{"compound": "chalcopyrite-type zinc germanium phosphide", "lab value": "refractive index 3.14 (at 2300 nm), size of the birefringence 0.039 (single crystal, positive uniaxial)", "method": "r2SCAN+D3", "remark": "of the electrons alone, at long wavelengths", "n": 3.24, "Δn": 0.0371}
{"compound": "roquesite (copper indium sulfide)", "lab value": "volume 21.22 Å³/atom (diffraction)", "method": "r2SCAN+D4", "volume per atom [Å³/atom]": 21}
{"compound": "infinite-layer LaNiO2", "method": "r2SCAN+rVV10", "energy of cohesion [eV/atom]": 6.22}
{"compound": "potassium copper gallium selenide K2CuGa3Se6", "space_group": "C2/c", "method": "DFT-PBEsol", "formation energy [eV/atom]": -0.8}
{"compound": "Fe2P-type Pt2Ge", "space_group": "P-62m", "method": "HSE06+D3", "volume per atom [Å³/atom]": 15}
{"compound": "rock-salt silver fluoride", "lab value": "zone-centre LO phonon 9.6 THz (NaCl structure)", "method": "DFT-PBE", "remark": "the same as without the splitting, since it is a metal in PBE", "top Γ-point phonon frequency ν_max with the long-range dipole-dipole (LO-TO) correction [cm-1]": 159}
{"compound": "cesium sulfate", "space_group": "Pnma", "lab value": "a = 8.218, b = 6.244, c = 10.916 Å (diffraction, on the paper's own axes)", "method": "LAK", "a-axis lattice constant [Å]": 8.211, "b lattice parameter [Å]": 6.262, "lattice constant c [Å]": 10.955}
{"compound": "iron pyroborate", "space_group": "P-1", "method": "HSE06+D3", "remark": "D3 may have made this false", "formation energy [eV/atom]": -2.2}